Calculated properties

With GGA-PBEsol, we obtain for Si_B (site 1 of 2) in GaBSb2 (P3m1, no. 156) (substituted fraction x = 1/18) a DOS near EF (about ±0.4 eV) of 0.130 states/eV per atom. Calculations on a neutral In vacancy (4-fold site) in InGaO3 (Cm) (30-atom cell) with GGA-PBEsol yield a net μ_spin per cell of 3 μB and a largest on-site spin moment of 0.654 μB. Calculations on Zn_Al (next to 4 As) in ordered AlP0.6As0.4 (I-4m2, no. 119) (substituted fraction x = 1/25) with r2SCAN+D3(BJ) yield a substitutional energy of 1.65 eV. Calculations on neutral Va_O in HfO2 (P42/nmc, no. 137) (supercell of 24 atoms) with r²SCAN yield a computed maximum gap around the Fermi energy of 2.977 eV and a computed HOMO-LUMO gap of 1.713 eV. When undoped HfO2 (amorphous) is measured, the band gap is 5.7 eV (electron energy loss spectroscopy). With GGA-PBE, we obtain for ordered Mg0.5Zn0.5Se(10-10) (P63mc, no. 186) (3.6 Å thick film) an ionization energy of 5.96 eV. With PET-OMat-S (machine-learned potential), we obtain for L12 Ni3Pt(111) (8.3 Å thick film) a surface energy of 1.83 J/m². With GGA-PBEsol, we obtain for Nb5Sb4 (I4/m, no. 87) a DOS near EF (about ±0.2 eV) of 0.461 states/eV per atom. With r²SCAN, we obtain for the (111) surface of cubic Ag2O (Pn-3m) (5.4 Å film) a mean nearest-neighbour distance of 2.063 Å, an extent of the slab's atomic coordinates along the surface normal of 4.171 Å and a minimum atomic pair distance r_min of 2.034 Å. Calculations on CoPtSi4(11-20) (R-3m, no. 166) (3.9 Å thick film) with GGA-PBEsol yield a work function of 4.79 eV. Calculations on ordered Hf0.5Zr0.5O2(010) (Pc, no. 7) (5.0 Å thick film) with r²SCAN yield an electron affinity (EA) of 3.58 eV. Calculations on anatase TiO2(110) (I41/amd, no. 141) (12.0 Å thick film) with GGA-PBEsol yield a surface energy of 1.25 J/m². As measured, TiO2 (anatase, I41/amd) has a mean surface energy of 0.74 J/m² (anhydrous surface). Calculations on a sheet of Ga2TeSe (P-3m1) (2 layers) with PBE+D3(BJ) yield a computed lowest direct band-gap energy E_dir of 1.105 eV. Measurements on GaTe0.5Se0.5 (alloy, monoclinic, C2/m) find a band gap of 1.8 eV (nanostructure, photoluminescence). With r²SCAN, we obtain for AcH2(111) (Fm-3m, no. 225) (6.7 Å thick film) (remark: doubtful) a DOS near EF (about ±0.2 eV) of 0.546 states/eV per atom. With GGA-PBE, we obtain for the (100) surface of VRuN (I-4m2) (10.1 Å film) a surface energy of 1.45 J/m². With LDA, we obtain for a slab cut parallel to the (100) plane of WIr (thickness t ≈ 11 Å) a work function of 5.32 eV. Calculations on PbSnSSe(11-20) (R3m, no. 160) (6.3 Å thick film) with HSE06 yield an ionization energy of 4.43 eV. Calculations on Ti3NiSi4 (Pmc21) with PET-OMat-S (machine-learned potential) yield a bulk elastic modulus of 144 GPa. Calculations on the (001) surface of Pd2Ni3 (C2/m) (10.9 Å film) with GGA-PBE yield a surface energy of 1.79 J/m². With r2SCAN+D4, we obtain for the (010) surface of NaHS (P21/m) (9.0 Å film) a computed band-gap energy of 3.86 eV. With r2SCAN+D3(BJ), we obtain for ordered W0.5Mo0.5S2 (Cm, no. 8) a cell volume per atom of 17.9 A^3/atom. Calculations on Na2LiF3(10-10) (P-3m1, no. 164) (5.5 Å thick film) with PBE+D4 yield a computed lowest direct band-gap energy E_dir of 5.758 eV. With PET-MAD-S 1.6 (machine-learned potential), we obtain for Re2MoO9 (P-3m1, no. 164) a C44 of 189.0 GPa, a highest Γ-point phonon frequency of the simulation cell of 1019 cm-1, a polycrystalline Poisson's ratio ν (Hill average) of 0.284, a polycrystalline longitudinal elastic wave velocity vl of 7.837 km/s, a transverse elastic wave velocity in the polycrystal of 4.306 km/s and a Debye temperature derived from elastic moduli of 603.4 K. With GGA-PBEsol, we obtain for the (001) facet of altaite (PbTe) (19.3 Å thick film) a computed band-gap energy of 0.86 eV. Measurements on bulk PbTe (Fm-3m) find a band gap of 0.31 eV (direct). With GFN1-xTB (tight binding), we obtain for Mo6SbS8 (R-3, no. 148) a DOS near EF (about ±0.4 eV) of 0.612 states/eV per atom. Calculations on α-PbO2-type GeO2(100) (Pbcn, no. 60) (8.7 Å thick film) with LDA yield an electron affinity (EA) of 7.04 eV. With LDA, we obtain for HfSi2N4 (R3m, no. 160) (remark: doubtful: it includes the strain energy of another functional's geometry) a heat of formation of -1.54 eV atom⁻¹. Calculations on PdTeSe (P3m1) with SCAN yield a DOS near EF (about ±0.4 eV) of 0.404 states/eV per atom. With MS2, we obtain for 4H-Ag(0001) (7.1 Å thick film) a DOS near EF (about ±0.2 eV) of 0.302 states/eV per atom. Calculations on InGa3Al2As2Sb4 (Cm, no. 8) with MACE-MPA-0 (machine-learned potential) yield a bulk elastic modulus of 52 GPa. Calculations on ordered Sn0.25Si0.25Ge0.5(100) (C2/m, no. 12) (film thickness: 20.5 Å, termination: H) with GGA-PBE yield an ionization energy of 4.30 eV. Calculations on neutral Ni_S in NiS (P42/mmc, no. 131) (S-rich case, periodic cell with 32 atoms) with PET-MAD-S 1.6 (machine-learned potential) yield a formation enthalpy of 4.68 eV. With GGA-PBE, we obtain for In3Sn (Fm-3m, no. 225) (remark: doubtful: the cell and its end members may not have kept one structure) an enthalpy of mixing ΔH_mix with respect to pure Im-3m indium and Im-3m tin of -18.52 meV/atom.